How well do first-principles methods describe C8H18O12U (P-1)?

Volume. Calculations give 9.21 Å³/atom with r²SCAN+rVV10. Measurements give 10.12 Å³/atom (293 K, diffraction).